First-principles data

Sb₂Se₂Te [R3m], -2% uniaxial strain parallel to [0001] | HSE06+D3(BJ) | volume: 26.7 Å3/atom; vs observed: unstrained Sb2Se2Te (R3m): volume 28.79 Å³/atom (diffraction)
NiTe [R-3m], -2% uniaxial strain parallel to [1-100] | DFT-r2SCAN | average DOS within approximately ±0.2 eV of the Fermi level: 0.648 states/eV per atom | mean Fermi speed: 5.199 10⁵ m/s
Y₂SbAs [P4/mmm] | DFT-HSE06 (remark: doubtful: it includes the strain energy of another functional's geometry) | energy of mixing ΔE_mix (reference states: YSb and YAs, both in space group Fm-3m): 59.86 meV per atom
CdCrF₆ [R-3] | r2SCAN+rVV10 | total magnetic moment per atom: 0.25 μB per atom
TaMoVCrC₂ [P4mm], -1% uniaxial strain parallel to [110] | DFT-r2SCAN | volume: 11.4 Å3/atom
Al₂AsSb [P-4m2], under biaxial strain of -2.4% in the (001) plane | DFT-r2SCAN | lattice constant a: 4.091 Å | unit-cell parameter c: 6.067 Å | crystallographic density Dx: 4.098 g/cm^3 | nearest-neighbor distance averaged over all atoms: 2.514 Å | shortest bond length from Sb to its first coordination sphere: 2.618 Å | longest Sb bond length in the first coordination shell: 2.618 Å
AgTi₂As₃ [P-4m2] | OFR2 | computed band gap Eg: 0.00 eV
TiSe2 [P63mc], -1.6% biaxial strain in the (0001) plane | r2SCAN+D3(BJ) (remark: without LO-TO splitting) | maximum zone-center phonon frequency (no LO-TO splitting): 331 1/cm
Cu₂HgSiSeS₂Te [Cm] | SevenNet-l3i5 (machine-learned potential) (remark: without LO-TO splitting) | maximum zone-center phonon frequency (no LO-TO splitting): 450 1/cm
SrCuSeF [P4/nmm] | DFT-r2SCAN | computed minimum direct band gap: 1.760 eV; vs observed: SrCuSeF (P4/nmm): band gap 2.8 eV (film, UV-vis-NIR optical transmission)
Cd₂AgZn [P4mm], lattice fixed to that of Au₂AgZn | DFT-r2SCAN (remark: doubtful) | mean Fermi speed: 12.69 10⁵ m/s
PrHI2 [P63/mmc] | r2SCAN+D3(BJ) | volume: 28.5 Å3/atom
NbIr [Cmcm] | MACE-MPA-0 (machine-learned potential) | volume: 16.5 Å3/atom; vs observed: NbIr (P4/mmm): volume 15.67 Å³/atom (diffraction)
Ir₅RhSi₄ [C2/m], under biaxial strain of +3.6% in the (001) plane | DFT-r2SCAN | average DOS within approximately ±0.2 eV of the Fermi level: 0.226 states/eV per atom | E(ε) − E(0): 55.16 meV per atom | average of the two in-plane principal stresses (tension taken as positive): 16.32 GPa
rhombohedral InSe, under biaxial strain of +2.4% in the (0001) plane | r2SCAN+D3(BJ) | volume: 30.4 Å3/atom
Ga5AlN6 [Cmmm] | HISS | computed minimum direct band gap: 3.412 eV
B1 InN | DFT (LDA) | highest Γ-point phonon frequency of the simulation cell: 491.3 1/cm
La₂AsSb [P4/mmm] | DFT-PBEsol | C33: 154.6 GPa | C44: 22.43 GPa | Poisson's ratio (Hill): 0.261 | polycrystalline longitudinal sound velocity: 4.184 km/s | polycrystalline transverse sound velocity: 2.382 km/s | Debye temperature from elastic wave velocities: 250.6 K
BaSrPdMg [R3m] | PET-OMat-S (machine-learned potential) | C44: 8.18 GPa | Poisson's ratio (Hill): 0.345 | polycrystalline longitudinal sound velocity: 3.056 km/s | polycrystalline transverse sound velocity: 1.487 km/s | Debye temperature from elastic wave velocities: 146.9 K
Ba₂SnGe [Amm2], (001) plane strained biaxially by +2.25%, remaining dimensions unchanged | DFT-PBEsol (remark: without LO-TO splitting) | maximum zone-center phonon frequency (no LO-TO splitting): 155 1/cm
SrMg₄Ge₃ [P4/mmm] | DFT-r2SCAN (remark: without LO-TO splitting) | maximum zone-center phonon frequency (no LO-TO splitting): 305 1/cm
Sc₂ZrPdPt₂ [C2/c], under biaxial strain of +1% in the (001) plane | DFT-r2SCAN | longest Zr bond length in the first coordination shell: 2.795 Å | strain perpendicular to the (001) plane: -0.825 %
InAlMo2O8 [P-3m1], +1% biaxial strain in the (0001) plane | TPSS | computed band gap Eg: 3.27 eV
AgCu [P4/nmm] | MS0 (remark: doubtful: it relaxed to a cell whose proportions differ from the given one's by over 8%) | average DOS within approximately ±0.2 eV of the Fermi level: 0.287 states/eV per atom | mean Fermi speed: 9.781 10⁵ m/s